First-principles data

BiSbSe3, sheet by PBEsol (remark: without LO-TO splitting) => highest phonon wavenumber at q = 0 (without LO–TO splitting) 201 1/cm
TaWN2 [Pmm2] by MACE-MPA-0 (machine-learned potential) (remark: without LO-TO splitting) => highest phonon wavenumber at q = 0 (without LO–TO splitting) 525 1/cm
rock-salt HfN [Fm-3m], at 10 GPa by MACE-MPA-0 (machine-learned potential) (remark: without LO-TO splitting) => highest phonon wavenumber at q = 0 (without LO–TO splitting) 427 1/cm
Na2TeCl3Br3 [No. 160] by PBE (remark: without LO-TO splitting) => highest phonon wavenumber at q = 0 (without LO–TO splitting) 257 1/cm
Ca2HfSnO6 [No. 123] by MACE-MPA-0 (machine-learned potential) (remark: without LO-TO splitting) => highest phonon wavenumber at q = 0 (without LO–TO splitting) 805 1/cm
C [Fd-3m] by LDA (remark: without LO-TO splitting) => highest phonon wavenumber at q = 0 (without LO–TO splitting) 1324 1/cm; vs experiment: highest zone-centre phonon = 1332 cm⁻¹ (diamond, single crystal, T2g, Raman)
SbAs (antimony arsenide) [No. 160], under +4.5% shear between [11-20] and [0001] by PBEsol (remark: without LO-TO splitting) => highest phonon wavenumber at q = 0 (without LO–TO splitting) 169 1/cm
ordered Mg0.5Zn0.5O [No. 31], biaxially strained by +0.8% in the (001) plane by PBE (remark: without LO-TO splitting) => highest phonon wavenumber at q = 0 (without LO–TO splitting) 525 1/cm
half-Heusler NbCoSb, biaxially strained by +0.8% in the (001) plane by PET-OMAD-S (machine-learned potential) (remark: without LO-TO splitting) => highest phonon wavenumber at q = 0 (without LO–TO splitting) 219 1/cm
TiCr3O6 [No. 146] by PBEsol (remark: without LO-TO splitting) => highest phonon wavenumber at q = 0 (without LO–TO splitting) 609 1/cm
NaLaSn2O6 [No. 121] by SevenNet-l3i5 (machine-learned potential) (remark: without LO-TO splitting) => highest phonon wavenumber at q = 0 (without LO–TO splitting) 719 1/cm
PbGeSSe [No. 160] by PET-OMAD-S (machine-learned potential) (remark: without LO-TO splitting) => highest phonon wavenumber at q = 0 (without LO–TO splitting) 202 1/cm
MgSc4CdAl2 [R-3m] by PET-OMat-S (machine-learned potential) (remark: without LO-TO splitting) => highest phonon wavenumber at q = 0 (without LO–TO splitting) 274 1/cm
Co2NiSi6 [P-3m1], -3.6% biaxial strain in the (0001) plane by GFN1-xTB (tight binding) (remark: without LO-TO splitting) => highest phonon wavenumber at q = 0 (without LO–TO splitting) 388 1/cm
In3GaTe2Se2 [No. 156] by PBE+D3(BJ) (remark: without LO-TO splitting) => highest phonon wavenumber at q = 0 (without LO–TO splitting) 238 1/cm
W3MoCrN5 [No. 156] by SevenNet-l3i5 (machine-learned potential) (remark: without LO-TO splitting) => highest phonon wavenumber at q = 0 (without LO–TO splitting) 600 1/cm
ScInCS [P3m1] by vdW-DF-cx (remark: without LO-TO splitting) => highest phonon wavenumber at q = 0 (without LO–TO splitting) 616 1/cm
TaIrCo2 [No. 123] by PET-OMat-S (machine-learned potential) (remark: without LO-TO splitting) => highest phonon wavenumber at q = 0 (without LO–TO splitting) 235 1/cm
B2 MgAg by r2SCAN+rVV10 (remark: without LO-TO splitting) => highest phonon wavenumber at q = 0 (without LO–TO splitting) 212 1/cm
LiAgCuTe2 [No. 12] by SevenNet-0 (machine-learned potential) (remark: doubtful: it relaxed to a cell whose proportions differ from the given one's by over 8%; without LO-TO splitting) => highest phonon wavenumber at q = 0 (without LO–TO splitting) 386 1/cm
In2GaAsSb2 [No. 156], under an applied pressure of 3 GPa by LDA (remark: without LO-TO splitting) => highest phonon wavenumber at q = 0 (without LO–TO splitting) 232 1/cm
Pb2ZrTiO6 (PZT 50/50) [No. 123] by SevenNet-l3i5 (machine-learned potential) (remark: without LO-TO splitting) => highest phonon wavenumber at q = 0 (without LO–TO splitting) 720 1/cm
ordered MgS0.5Se0.5 [No. 115], biaxially strained by +2.4% in the (001) plane by PBE (remark: without LO-TO splitting) => highest phonon wavenumber at q = 0 (without LO–TO splitting) 305 1/cm
SiO2 [P6322], +2.4% biaxial strain in the (0001) plane by PBE (remark: without LO-TO splitting) => highest phonon wavenumber at q = 0 (without LO–TO splitting) 1224 1/cm; vs experiment: unstrained SiO2 (rutile (stishovite), P42/mnm): highest zone-centre phonon = 967 cm⁻¹ (Raman scattering)
Ir2PtNiSi4 [Pm] by PET-OMat-S (machine-learned potential) (remark: without LO-TO splitting) => highest phonon wavenumber at q = 0 (without LO–TO splitting) 441 1/cm
CoNi3Sn4 [No. 10] by MACE-MPA-0 (machine-learned potential) (remark: without LO-TO splitting) => highest phonon wavenumber at q = 0 (without LO–TO splitting) 236 1/cm
ordered Hf0.5Zr0.5F4 [No. 21] by PBE+D3(BJ) (remark: without LO-TO splitting) => highest phonon wavenumber at q = 0 (without LO–TO splitting) 544 1/cm
MgCdSSe [R3m], -1.2% uniaxial strain along [0001] by PET-OMat-S (machine-learned potential) (remark: without LO-TO splitting) => highest phonon wavenumber at q = 0 (without LO–TO splitting) 327 1/cm
1T-PtSe2 [P-3m1], +1.2% biaxial strain in the (0001) plane by PBE+D3(BJ) (remark: without LO-TO splitting) => highest phonon wavenumber at q = 0 (without LO–TO splitting) 213 1/cm
PbGeP2 [I-42d] by PBE (remark: without LO-TO splitting) => highest phonon wavenumber at q = 0 (without LO–TO splitting) 353 1/cm
Ge3N4 (germanium nitride) [No. 227], at the lattice parameters of Si3N4 by PBE (remark: without LO-TO splitting) => highest phonon wavenumber at q = 0 (without LO–TO splitting) 1068 1/cm
Ca2BiNbO6 [No. 38] by SevenNet-0+D3(BJ) (machine-learned potential) (remark: without LO-TO splitting) => highest phonon wavenumber at q = 0 (without LO–TO splitting) 818 1/cm